[PBE+D3(BJ)] GaYN₂ (space group P-4m2): static dielectric constant = 13.5
[PBE] K2FeGaAs2 (space group Cmce): lattice constant a = 11.72 Å, lattice constant b = 21.83 Å, lattice constant c = 5.698 Å
[SevenNet-l3i5 (machine-learned potential)] ordered Hf₀.₂₅Ti₀.₇₅Si (space group Pmmm), (010)-plane biaxial strain: +3%: volume = 15.4 Å³ per atom
[LAK] Lu₂GaAlO₆ (space group C2/m): mean electron effective mass = 0.41 electron masses
[PBE] SnZrSe₂Te₂, atomically thin sheet (remark: doubtful): work function = 5.42 eV
[PBE+D3(BJ)] Hf₂ZrSe₅Te (space group Cm), (100)-plane biaxial strain: +3%: volume = 26.0 Å³ per atom
[PBEsol] PdNiSi (space group P3m1), +1.5% uniaxial deformation along [1-100], cell otherwise fixed: mean distance to the nearest neighbour = 2.354 Å, shortest distance from Ni to its first shell of neighbours = 2.230 Å, longest distance from Ni to its first shell of neighbours = 2.962 Å
[PBE] BaMn₉Ge₄ (space group I4/mcm): lattice constant a = 8.132 Å, lattice constant c = 12.07 Å
[PET-OMat-S (machine-learned potential)] Ru5Si3 (space group Pbam), +0.8% biaxial strain in the (001) plane: volume = 13.3 Å³ per atom
[PBEsol] ordered Sc₀.₅In₀.₅N (space group P3m1), (0001)-plane biaxial strain: -1%: lattice constant a = 3.501 Å, lattice constant c = 5.530 Å, density = 5.313 g/cm³, mean distance to the nearest neighbour = 2.105 Å, shortest distance from N to its first shell of neighbours = 2.092 Å, longest distance from N to its first shell of neighbours = 2.174 Å
[PBE] InBN₂ (space group P-4m2), +1.5% uniaxial deformation along [110], cell otherwise fixed: mean distance to the nearest neighbour = 1.802 Å, shortest distance from B to its first shell of neighbours = 1.689 Å, longest distance from B to its first shell of neighbours = 1.689 Å
[PBEsol] InAl₂N₃ (space group Immm): mean electronic relative permittivity = 6.459, long-wavelength refractive index (mean over directions) = 2.542
[PBEsol] BST50 (space group P4/mmm): volume = 12.2 Å³ per atom
[PBE+D3(BJ)] β-gallium selenide (space group P6₃/mmc): mean electron effective mass = 0.11 electron masses [expt.: electron mass 1.6 m_e (hexagonal, along c)]
[PET-MAD-S 1.6 (machine-learned potential)] ordered Na₀.₅Li₀.₅Ga₄ (space group C2/m): volume = 19.1 Å³ per atom
[PET-MAD-S 1.6 (machine-learned potential)] ScGaAl₂N₄ (space group Pm): shear modulus (Hill average) = 88.24 GPa, Young's modulus (Hill average) = 227.8 GPa, Poisson's ratio (Hill average) = 0.291, longitudinal speed of sound in a polycrystal = 8.635 km/s, transverse speed of sound in a polycrystal = 4.688 km/s, elastic Debye temperature = 687.6 K
[HSE06@PBE] GeSi₅C₆ (space group P3m1), (0001)-plane biaxial strain: -4.5%: computed smallest direct gap = 4.018 eV
[LDA] NbC (space group P-6m2): computed band gap = 0.00 eV [expt.: NbC (NaCl type, Fm-3m): band gap 0 eV (a metal, no gap)]
[HSE06@PBE] CdZnSeTe (space group I-4m2): computed band gap = 0.98 eV
[CHGNet 0.3.0 (machine-learned potential)] iron(III) oxide (space group R-3c), uniaxial [1-100] strain of +1.5%: volume = 10.7 Å³ per atom [expt.: unstrained Fe2O3 (R-3c): volume 10.09 Å³/atom (diffraction)]
[LDA] Cd3ZnS3Se (space group P3m1): shear modulus (Hill average) = 18.89 GPa, Young's modulus (Hill average) = 51.79 GPa, elastic constant C11 = 91.73 GPa, elastic constant C12 = 55.69 GPa, elastic constant C13 = 49.24 GPa
[r²SCAN+rVV10] CsCl-type cesium auride (space group Pm-3m): computed band gap = 1.18 eV [expt.: band gap 2.5 eV]
[PBEsol] InGaAlSb₃ (space group P1), 62% unlike-species pairs, P1 ordering (remark: doubtful: the gap is so narrow that the bands may be inverted): hole mass (harmonic mean over directions) = 0.051 m_e
[PBE] GeSi5 (space group Imm2), +1.2% shear strain between [100] and [001]: hole mass (harmonic mean over directions) = 0.208 m_e, energy relative to the unstrained cell = 0.701 meV/atom, shear stress = 0.894 GPa
[PBEsol] ordered Ge₀.₂₅Si₀.₇₅ (space group Fmm2) (remark: doubtful: the gap is so narrow that the bands may be crossed or inverted): computed smallest direct gap = 0.301 eV
[LDA] SiSn (space group P-3m1): density of states within about 0.2 eV of the Fermi level = 0.307 states/eV per atom
[LDA] FeNiB₂ (space group Amm2), uniaxial [010] strain of -2.4%: longest distance from B to its first shell of neighbours = 2.099 Å, mean transverse strain = 0.835 %
[rVV10] bismuth oxide bromide (space group Pnma) (remark: without LO-TO splitting): highest zone-center phonon frequency = 451 cm⁻¹
[optB88-vdW] titanium(IV) chloride (space group P2/c): volume = 24.7 Å³ per atom [expt.: TiCl4 (P21/c): volume 29.62 Å³/atom (150 K, diffraction)]
[PBE0@PBE] PbSnI₆ (space group R3), uniaxial [11-20] strain of -2.4%: computed band gap = 1.99 eV
[r2SCAN] ordered Al₀.₇₅In₀.₂₅N (space group P-43m), atomic ordering with P-42m symmetry: lattice constant a = 4.522 Å, density = 4.521 g/cm³, mean distance to the nearest neighbour = 1.937 Å
[BLYP] KLaRu₂Se₆ (space group P4/mmm): net magnetic moment = 0.19 μB per atom